Simulation summary

Crystal & Symmetry & System & measured & Theory & Remark & Result \\
\hline
rhombohedral CdAl4As4S & R3m, no. 160 & +1.5% biaxial strain in the (0001) plane, other dimensions held & - & r2SCAN & - & calculated minimum vertical band gap 1.944 eV \\
InVO4 & Cmcm & +1.5% shear strain between [010] and [001] & - & HSE06 & - & calculated minimum vertical band gap 4.838 eV; elastic strain energy 0.478 meV atom⁻¹; τ 0.750 GPa \\
tetragonal In4AlN5 & I-4m2, no. 119 & - & - & HSE06 & - & calculated minimum vertical band gap 1.047 eV \\
hexagonal N & P63/mmc, no. 194 & at 0.5 GPa & N2 (Pa-3): optical gap = 8.5 eV (film, 6 K, VUV absorption) & DD-PBE0 & - & calculated minimum vertical band gap 14.14 eV \\
tetragonal NaBaAgGeSe4 & I-4, no. 82 & - & - & HSE06 & - & calculated minimum vertical band gap 2.031 eV; directionally averaged hole effective mass (harmonic mean) 0.874 m₀ \\
ZrTe2S6 & C2/m & -3% biaxial strain in the (001) plane, other dimensions held & - & HSE06+D3(BJ) & - & calculated minimum vertical band gap 1.045 eV; elastic strain energy 13.54 meV atom⁻¹; average in-plane stress (tensile positive) -3.431 GPa \\
hexagonal TiSiO4 & P63mc, no. 186 & - & - & HSE06 & - & calculated minimum vertical band gap 5.948 eV \\
rhombohedral RbK2LaCl6 & R3, no. 146 & +4.5% uniaxial strain along [0001] & - & MVS & - & calculated minimum vertical band gap 5.516 eV \\
monoclinic Ca2LaTaO6 & P21/c, no. 14 & - & - & PBEsol & - & calculated minimum vertical band gap 4.098 eV \\
rhombohedral InAl4PAs4 & R3m, no. 160 & +3% biaxial strain in the (0001) plane, other dimensions held & - & HSE06 & - & calculated minimum vertical band gap 1.638 eV \\
monoclinic BaSr5SSe3Te2 & Cm, no. 8 & -1.6% uniaxial strain along [100] & - & DD-RSH-CAM & - & calculated minimum vertical band gap 3.392 eV \\
NaGaO2 & I-42d & - & - & RS-DDH & - & calculated minimum vertical band gap 5.965 eV \\
AlGa2P2Sb & Cm & -1% biaxial strain in the (100) plane & - & TPSSh & - & calculated minimum vertical band gap 1.319 eV \\
orthorhombic CdBe3S3Se & Pmm2, no. 25 & +1.5% uniaxial strain along [100] & - & r2SCAN & - & calculated minimum vertical band gap 3.069 eV \\
rhombohedral Sn4HgSeTe4 & R3m, no. 160 & - & - & HSE12 & doubtful & calculated minimum vertical band gap 0.865 eV \\
tetragonal GeSi2 & I-4m2, no. 119 & +2.4% uniaxial strain along [001], other dimensions held & - & PBE0 & - & calculated minimum vertical band gap 1.994 eV \\
hexagonal LaFBr2 & P63/mmc, no. 194 & +1.5% uniaxial strain along [11-20], other dimensions held & - & HSE06+D3 & - & calculated minimum vertical band gap 5.118 eV; elastic strain energy 1.498 meV atom⁻¹; uniaxial stress (tension positive) 1.227 GPa \\
orthorhombic SrN6 & Fddd, no. 70 & - & - & HSE06 & - & calculated minimum vertical band gap 5.035 eV \\
monoclinic Pb2SSeTe2 & C2, no. 5 & - & - & HSE06 & doubtful: the k-points may have missed a band edge, or a crossing of bands & calculated minimum vertical band gap 0.319 eV \\
rhombohedral La4Ti3O12 & R-3, no. 148 & - & band gap = 3.9 eV (powder, diffuse reflectance) & mBEEF & - & calculated minimum vertical band gap 3.483 eV \\
layered antiperovskite Li7O2Br3 & - & - & - & DD-RSH-CAM & - & calculated minimum vertical band gap 7.889 eV \\
orthorhombic MgCd3O4 & Cmmm, no. 65 & - & - & HSE06 & - & calculated minimum vertical band gap 1.295 eV \\
orthorhombic HgZn3S2Se2 & Amm2, no. 38 & - & - & PBEsol & - & calculated minimum vertical band gap 0.533 eV \\
triclinic Sc2Si4O11 & P-1, no. 2 & - & - & HSE06+D3(BJ) & - & calculated minimum vertical band gap 6.148 eV; Voigt–Reuss–Hill shear modulus 31.11 GPa; polycrystalline Young's modulus (Hill) 81.10 GPa; Poisson's ratio from the Hill-averaged bulk and shear moduli 0.303 \\
orthorhombic PbClI & Pnma, no. 62 & - & - & evGW0@PBEsol & - & calculated minimum vertical band gap 3.584 eV \\
trigonal InGaS2 & P3m1, no. 156 & - & - & rVV10 & - & calculated minimum vertical band gap 0.524 eV \\
cubic Rb3PSe4 & I-43m, no. 217 & on the lattice of Rb3SbSe4 & - & evGW0@PBEsol & - & calculated minimum vertical band gap 4.049 eV \\
tetragonal Al4NP2As & P-4m2, no. 115 & - & - & HSE06 & - & calculated minimum vertical band gap 1.696 eV \\
trigonal CsNaPH & P3m1, no. 156 & at 1 GPa & - & QSGW & - & calculated minimum vertical band gap 3.267 eV \\
rhombohedral Cd3Hg2Se5 & R3m, no. 160 & -1% biaxial strain in the (10-10) plane & - & CAM-B3LYP+SOC & - & calculated minimum vertical band gap 2.733 eV \\
tetragonal GaAl2P3 & I-4m2, no. 119 & - & - & LDA & - & calculated minimum vertical band gap 1.695 eV \\
NaAgF2 & R-3m & - & - & LDA & - & calculated minimum vertical band gap 3.125 eV \\